Simulation summary

Formula & Space group & Case & experiment & Method & Remark & Result \\
\hline
YPt$_{8}$P$_{2}$ & No. 12 & (20$\bar{1}$) surface, slab: large & - & RPBE & - & S adsorption energy (RPBE) -1.224 eV \\
K$_{2}$TeO$_{4}$ & No. 64 & - & - & r2SCAN meta-GGA & - & calculated E$_{gap}$ 2.03 eV \\
YTaGe & No. 129 & neutral Ta vacancy, Ta-rich conditions & - & r2SCAN meta-GGA & - & E$_{form}$ 2.61 eV \\
double perovskite strontium copper tellurate & - & - & - & HSE06 hybrid DFT & - & calculated minimum direct band gap 3.55 eV \\
LiCoN & Pnma & (100) surface & - & r2SCAN meta-GGA & - & meta-GGA (r2SCAN) adsorption energy for *H 0.23 eV \\
KAlSb$_{4}$ & No. 62 & - & - & r2SCAN+rVV10 & - & bulk modulus 26 GPa \\
HgSc16Ge7Se32 & P-43m & (100) surface & - & r2SCAN meta-GGA & - & IP 4.79 eV \\
Na$_{3}$HfNbSi$_{3}$O$_{12}$ & No. 9 & (10$\bar{1}$) surface & - & r2SCAN+rVV10 & - & γ$_{surf}$ 1.24 J m-2 \\
Ga$_{2}$S$_{5}$ & No. 12 & - & - & r2SCAN+rVV10 & - & density ρ 3.34 g cm⁻³; formation energy ΔE$_{cp}$ relative to the most competing phases 150 meV/atom; cohesive energy 3.50 eV per atom \\
BiScO$_{4}$ & No. 13 & (101) surface & - & r2SCAN+rVV10 & - & γ$_{surf}$ 1.27 J m-2 \\
Sc$_{16}$AgAl$_{47}$ & No. 139 & - & - & r2SCAN meta-GGA & - & cell volume per atom 17.1 Å³/atom \\
BaGd$_{2}$Se$_{6}$ & No. 71 & - & - & r2SCAN meta-GGA & - & modulus of rigidity 23 GPa; elastic modulus 59 GPa \\
alpha-PbO2-type SnO2 & Pbcn & - & SnO2 (Pbcn): band gap 3.74 eV (film, optical transmission) & HSE06 hybrid DFT & - & calculated minimum direct band gap 3.13 eV; calculated energy gap including spin-orbit interaction 3.14 eV \\
La$_{3}$Pd$_{2}$Cu$_{9}$ & No. 71 & - & - & r2SCAN+rVV10 & - & modulus of rigidity 37 GPa; elastic modulus 99 GPa \\
CdBeS2 & I-42d & - & - & HSE06+D3 & - & calculated E$_{gap}$ 3.68 eV \\
LiMgPdAl & No. 216 & (110) surface & - & r2SCAN meta-GGA & - & γ$_{surf}$ 1.14 J m-2 \\
LiCuIn$_{4}$ & No. 140 & (110) surface & - & r2SCAN meta-GGA & - & CO$_{2}$ adsorption energy ΔE$_{ads}$ in the molecular state from r2SCAN -0.68 eV \\
G-type La$_{2}$Si$_{2}$O$_{7}$ & - & Ni at an interstitial site & - & r2SCAN meta-GGA & - & binding energy of a single interstitial Ni atom -3.08 eV; relaxation volume of one Ni interstitial 3.0 Å3; difference in total cell magnetic moment (with minus without one interstitial Ni atom) 0.00 μ_B \\
Zr$_{8}$O$_{2}$N$_{3}$ & No. 166 & - & - & HSE06 hybrid DFT & - & calculated E$_{gap}$ 0.00 eV \\
Ga$_{32}$O$_{47}$Te & No. 5 & - & - & B3LYP & - & calculated energy gap including spin-orbit interaction 2.68 eV; density ρ 6.26 g cm⁻³; formation energy ΔE$_{cp}$ relative to the most competing phases 142 meV/atom \\
TiIr4 & C2/m & (11-2) surface & - & r2SCAN meta-GGA & - & WF 5.09 eV \\
CaCuP & No. 194 & - & - & r2SCAN meta-GGA & - & formation energy -1.00 eV per atom \\
NdOCl & No. 129 & - & - & r2SCAN+rVV10 & 4f moments left out & net magnetization 0.00 μ_B/atom \\
NbNi2 & Fd-3m & - & - & r2SCAN meta-GGA & - & cell volume per atom 12.8 Å³/atom \\